First-principles data

Fe<sub>4</sub>Co<sub>6</sub>Pd<sub>5</sub>Pt (P-1, no. 2) by SevenNet-l3i5 (machine-learned potential) (remark: without LO-TO splitting) → highest phonon wavenumber at q = 0 (without LO–TO splitting) 278 cm-1
Pd<sub>3</sub>Fe<sub>7</sub> (C2/m, no. 12), collinear AFM, moments changing sign from one (010) plane to the next by HSE06 hybrid DFT → magnetic moment 0.00 Bohr magnetons per atom
TiRuSi (Pnma), -1% uniaxial strain along [010] by HSE12s → average volume per atom 14.1 Å³/atom [experimental value: unstrained TiRuSi (Ima2): volume 14.16 Å³/atom (diffraction)]
Ca<sub>4</sub>Ir<sub>2</sub>TiPtN<sub>4</sub> (Fmmm, no. 69) by PET-OMat-S (machine-learned potential) → arithmetic mean of the Voigt and Reuss shear moduli 59.87 GPa, E<sub>Hill</sub> 152.0 GPa, Poisson's ratio (Hill) 0.269, longitudinal wave speed c<sub>L</sub> in a polycrystal 5.187 km/s, S-wave velocity of the polycrystalline material 2.915 km/s, θ<sub>D</sub> from elastic constants 378.8 K
Sc2CoGa (P4/mmm) by HSE06 hybrid DFT → magnetic moment 0.29 Bohr magnetons per atom
La<sub>2</sub>NiP (Pnma, no. 62) by r2SCAN meta-GGA → E<sub>f</sub> -1.01 eV per atom
Ta<sub>4</sub>Rh (I4/m, no. 87) by r2SCAN meta-GGA → DOS near E<sub>F</sub> (about ±0.2 eV) 0.640 states/eV per atom
MnCoAl<sub>4</sub>O<sub>8</sub> (F-43m, no. 216) by r2SCAN meta-GGA (remark: not the ground state) → CBM effective mass 4.68 mₑ